According to GGA-PBE, BaTi2O5 (C2/m, monoclinic) ((001)-plane biaxial strain: -1.5%) has a volume of 13.0 Å³/atom. When unstrained BaTi2O5 (C2/m) is measured, the volume is 12.68 Å³/atom (diffraction). At the GGA-PBEsol level, Ru5Ni3 (Pmm2, orthorhombic) ((001)-plane biaxial strain: -1.2%) shows a volume of 12.2 Å³/atom. According to GGA-PBE, Co2Pd2GeSi3 (Pm) has a volume of 13.8 Å³/atom. At the MACE-MPA-0+D3(BJ) (machine-learned potential) level, LuGa2AlO6 (Cm, monoclinic) shows a volume of 11.7 Å³/atom. According to GGA-PBE, WSiO4 (I-4m2) has a volume of 11.0 Å³/atom. According to GGA-PBE, Bi2Ga2AlN5 (I-4m2) has a volume of 15.1 Å³/atom. According to GGA-PBE, CdZnTe2 (P3m1, trigonal) (-1.5% [11-20] uniaxial strain) has a volume of 32.6 Å³/atom. At the r²SCAN+rVV10 level, In2AlP3 (P3m1) shows a volume of 23.7 Å³/atom. According to MACE-MPA-0 (machine-learned potential), In4PAs2Sb (Cm, monoclinic) has a volume of 30.3 Å³/atom. According to r²SCAN, BaSr2Zr3O9 (P-3m1, trigonal) has a volume of 14.5 Å³/atom. At the GGA-PBEsol level, SrBi2TiO6 (P4/mmm) shows a volume of 15.7 Å³/atom. According to PET-OMAD-S (machine-learned potential), tiemannite (HgSe) ((001)-plane biaxial strain: +3%) has a volume of 29.1 Å³/atom. As measured, unstrained HgSe (F-43m) has a volume of 28.07 Å³/atom (diffraction). According to GGA-PBE, In6AlP7 (R3m, rhombohedral) has a volume of 25.6 Å³/atom. According to MACE-MPA-0 (machine-learned potential), TiTaMoAl9 (Fmm2) has a volume of 15.2 Å³/atom. According to SevenNet-l3i5 (machine-learned potential), WTi2VSi4 (Pmm2, orthorhombic) (remark: doubtful: it relaxed to a cell whose proportions differ from the given one's by over 8%) has a volume of 14.3 Å³/atom. At the vdW-DF2 level, CdI2-type MgI2 (P-3m1) (+1.2% biaxial strain in the (0001) plane) shows a volume of 36.9 Å³/atom. Experiment gives unstrained MgI2 (P-3m1) a volume of 34.18 Å³/atom (150 K, diffraction). At the SevenNet-0 (machine-learned potential) level, YScAl2N4 (Pmm2, orthorhombic) (46% unlike-species pairs, Pmm2 ordering) shows a volume of 11.0 Å³/atom. At the PET-OMat-S+D3(BJ) (machine-learned potential) level, α-AgGaO2 shows a volume of 12.2 Å³/atom. Experiment gives AgGaO2 (Pna21) a volume of 13.59 Å³/atom (293 K, diffraction). According to TPSS, rock-salt HfC (Fm-3m) (-1% uniaxial strain along [001]) has a volume of 12.4 Å³/atom. According to rigid-ion Morse (force field), SrTiO3 (R3m, rhombohedral) has a volume of 12.1 Å³/atom. In the lab, SrTiO3 (Pm-3m) shows a volume of 11.91 Å³/atom (diffraction). According to r²SCAN, CsCl-type ZrPd has a volume of 18.6 Å³/atom. At the GGA-PBE level, TaSiC2 (P63mc) (at 9 GPa) shows a volume of 11.9 Å³/atom. According to SevenNet-l3i5+D3(BJ) (machine-learned potential), MgCdSn2O6 (R3, rhombohedral) has a volume of 12.3 Å³/atom. At the GGA-PBE level, NiAs-type TiS shows a volume of 14.9 Å³/atom. Experimentally, it has a volume of 15.18 Å³/atom (diffraction).